PBE+U predicts that Cr2Re2O9 (Fdd2) has a lattice constant a of 6.904 Å, a lattice constant b of 28.05 Å and a lattice constant c of 6.639 Å.

DFT-PBEsol gives Al4As2PSb (#6) ([001] axis strained uniaxially by +1.5%) a lowest optical phonon at the zone centre (negative if imaginary) of 52.77 cm⁻¹.

SevenNet-0+D3(BJ) (machine-learned potential) gives hafnium platinum sulfide (HfPtS4) (#10) (+1.5% biaxial strain parallel to (100)) a volume of 19.1 Å³ per atom.

MACE-MPA-0 (machine-learned potential) gives ScIn2YN4 (C2/m) a lowest optical phonon at the zone centre (negative if imaginary) of 95.68 cm⁻¹.

When Sn3N4 (γ, spinel, Fd-3m) is measured, the density is 7.42 g/cm³. DFT-PBEsol predicts that tin nitride (Sn3N4) (#159) has a lattice constant a of 9.105 Å, a lattice constant c of 6.591 Å, a density of 5.785 g/cm³, a mean distance to the nearest neighbour of 2.030 Å and a shortest distance from Sn to another atom of 2.025 Å.

DFT-PBE gives strontium indium vanadium oxide (Sr2InVO6) (#225) a calculated smallest direct gap of 1.724 eV.

PBE0@PBE predicts that ordered Cd0.25Hg0.75Br2 (#111) (-2% biaxial strain parallel to (001)) has a calculated smallest direct gap of 3.375 eV.

DFT-r2SCAN gives rhombohedral perovskite GaLaO3 (+2.4% biaxial strain parallel to (0001)) a lowest optical phonon at the zone centre (negative if imaginary) of 72.03 cm⁻¹.

SevenNet-0 (machine-learned potential) gives LaBiFe2O6 (R3) (-2% biaxial strain in the (0001) plane) an energy relative to the unstrained cell of 7.909 meV/atom and a mean in-plane stress, positive in tension of -5.015 GPa.

PBE+D3 predicts that potassium lithium gold oxide (KLi2AuO2) (#107) has a calculated band gap of 2.70 eV.

PET-OMat-S (machine-learned potential) gives molybdenum chromium nitride (Mo3CrN4) (#10) a shear modulus (Hill average) of 204.1 GPa, a Young's modulus (Hill average) of 506.7 GPa, a Poisson's ratio (Hill average) of 0.241, a longitudinal speed of sound in a polycrystal of 8.380 km/s, a transverse speed of sound in a polycrystal of 4.893 km/s and an elastic Debye temperature of 759.2 K.

DFT-PBE predicts that BaSrTi2O6 (Amm2) (-3% biaxial strain in the (001) plane) has a volume of 13.5 Å³ per atom.

Measurements on unstrained Si3N4 (amorphous) find a band gap of 5.0 eV (298 K). HSE06@PBE gives beta-silicon nitride (uniaxial strain ∥ [0001]: +1.6%, transverse dimensions constant) a calculated band gap of 5.38 eV.

Experiment gives TiN (Fm-3m) a volume of 9.49 Å³/atom (diffraction). AM05 predicts that rock salt titanium nitride (#225) has a volume of 9.3 Å³ per atom.

WC predicts that intermetallic Zr2Ag (#139) (at 3 GPa) has a density of states within about 0.2 eV of the Fermi level of 0.675 states/eV per atom and a mean Fermi velocity of 4.110 10⁵ m/s.

DFT-PBEsol predicts that Sr2FeO3Cl (P4/nmm) (spins ferromagnetic) has a magnetic moment of 0.62 μB per atom.

GW (G₀W₀@PBE) predicts that HfSnO4 (P-4m2) has a calculated smallest direct gap of 3.082 eV.

DFT-r2SCAN gives tungsten niobium vanadium oxide (WNb2VO8) (#47) a density of states within about 0.4 eV of the Fermi level of 0.409 states/eV per atom, a spin polarisation near the Fermi level of 40.50 % and a largest spin moment on one atom of 1.785 μB.

Measurements on LaLuO3 (perovskite, Pnma) find an optical gap of 5.6 eV. HSE06@PBE predicts that lanthanum lutetium oxide (LaLuO3) (#156) has a calculated smallest direct gap of 6.039 eV.

DFT-r2SCAN predicts that titanium vanadium tungsten nitride (TiV2W3N6) (#44) ([001] axis strained uniaxially by -1.5%) has a lattice constant a of 5.528 Å, a lattice constant b of 8.528 Å, a lattice constant c of 4.823 Å, a density of 11.47 g/cm³, a mean distance to the nearest neighbour of 2.113 Å and a shortest distance from W to its first shell of neighbours of 2.121 Å.

revPBE predicts that cadmium manganese oxide (CdMnO2) (#47) has a density of states within about 0.4 eV of the Fermi level of 0.054 states/eV per atom and a largest spin moment on one atom of 4.448 μB.

Measurements on Bi2Se3 (rhombohedral, R-3m) at ambient pressure find a band gap of 0.3 eV (single crystal). DFT-HSE06 gives bismuth selenide (Bi2Se3) (#62) (at 6 GPa) a calculated smallest direct gap of 1.172 eV.

DFT-PBE gives SrCaTi2O6 (I-42m) (-0.5% uniaxial strain along [110]) an energy relative to the unstrained cell of 0.006 meV/atom and a uniaxial stress, positive in tension of -0.739 GPa.

AM05 gives indium gallium aluminum nitride (In3Ga2AlN6) (#8) a hole mass (harmonic mean over directions) of 0.237 m_e.

DFT-PBE gives lead tin selenide (Pb2SnSe3) (#164) (at 2 GPa) (remark: without LO-TO splitting) a highest zone-center phonon of 155 cm⁻¹.

DFT-PBE gives strontium tin titanium oxide (Sr2SnTiO6) (#99) (in the Ba2SnTiO6 lattice) (remark: without LO-TO splitting) a highest zone-center phonon of 689 cm⁻¹.

WC gives intermetallic TiRhAl2 (#139) a density of states within about 0.2 eV of the Fermi level of 0.875 states/eV per atom, a mean Fermi velocity of 2.229 10⁵ m/s, a spin polarisation near the Fermi level of 78.83 % and a largest spin moment on one atom of 0.912 μB.

DFT-PBEsol predicts that titanium nickel phosphide (Ti4NiP) (#124) (-1.5% biaxial strain parallel to (100)) has a lattice constant c of 4.812 Å, a density of 5.509 g/cm³, a mean distance to the nearest neighbour of 2.486 Å, a shortest distance from Ni to its first shell of neighbours of 2.406 Å and a longest distance from Ni to its first shell of neighbours of 2.562 Å.

PBE+U gives indium iron oxide (In3FeO6) (#7) a magnetic moment of 0.00 μB per atom.

DFT-PBE predicts that niobium dioxide (NbO2) (#12) ([001] axis strained uniaxially by -1.5%) has a longest distance from O to its first shell of neighbours of 2.131 Å and a mean transverse strain of 0.422 %.

When Cu2ZnSnSe4 (I-4) is measured, the formation enthalpy is -392 kJ/mol (calorimetry of direct synthesis from the elements). DFT (LDA) gives CZTSe (Cu2ZnSnSe4) (#99) (remark: doubtful: it includes the strain energy of another functional's geometry) a formation energy of 0.01 eV per atom.

DFT (LDA) gives calcium aluminum hafnium oxide (CaAl2HfO6) (#44) ([100] axis strained uniaxially by +2.4%) an electron effective mass of 1.07 electron masses.